At the PET-MAD-S 1.6+D3(BJ) (machine-learned potential) level, tetragonal Hg4CdSe5 [No. 82] (-4.5% biaxial strain parallel to (001)) shows a volume per atom of 28.3 Å3/atom.
At the PET-OMat-S (machine-learned potential) level, cubic Ni4ReY [No. 216] shows a volume per atom of 13.7 Å3/atom.
At the BEEF-vdW level, cubic SFWO [No. 225] (spin-paired calculation) shows a volume per atom of 12.2 Å3/atom. Experiment gives Sr2FeWO6 (P21/c) a volume of 12.57 Å³/atom (diffraction).
According to HSE06 hybrid DFT, cubic CoIr [No. 221] (remark: not the ground state) has a volume per atom of 13.3 Å3/atom.
At the GGA-PBEsol level, monoclinic Zn4Ru2Y3 [No. 12] (+3% biaxial strain parallel to (001)) shows a volume per atom of 19.2 Å3/atom.
According to rev-vdW-DF2, trigonal Mo2HfS8 [No. 164] has a volume per atom of 24.7 Å3/atom.
At the DFT-LDA level, rhombohedral Ni2RuSi4 [No. 166] shows a volume per atom of 13.0 Å3/atom.
According to PET-OMat-S (machine-learned potential), monoclinic Zn2Cd3Se3Te2 [No. 8] has a volume per atom of 29.7 Å3/atom.
At the GGA-PBEsol level, Ru2PtNiN [P4/mmm] (at 10 GPa) shows a volume per atom of 11.6 Å3/atom.
According to MEAM (force field), tetragonal CoPt7 [No. 139] (remark: not the ground state) has a volume per atom of 14.7 Å3/atom.
At the r2SCAN+SOC level, rhombohedral Ti5C3P2 [No. 166] shows a volume per atom of 12.1 Å3/atom.
At the vdW-DF-cx level, PdIn [Pm-3m] (+1.5% biaxial strain in the (111) plane) shows a volume per atom of 17.8 Å3/atom.
According to optPBE-vdW, Ni2Lu Laves phase has a volume per atom of 14.9 Å3/atom. Measurements on Ni2Lu (Fd-3m) find a volume of 14.81 Å³/atom (diffraction).
At the PET-OMat-S (machine-learned potential) level, tetragonal CoLa2O4 [No. 139] shows a volume per atom of 13.7 Å3/atom. Experimentally, CoLa2O4 (Cmce) has a volume of 13.50 Å³/atom (diffraction).
According to PET-OMat-S (machine-learned potential), cubic perovskite thallium manganese trichloride has a volume per atom of 26.0 Å3/atom.
According to GGA-PBEsol, hexagonal chromium titanium aluminium carbide [No. 194] (pressurized to 20 GPa) has a volume per atom of 9.7 Å3/atom.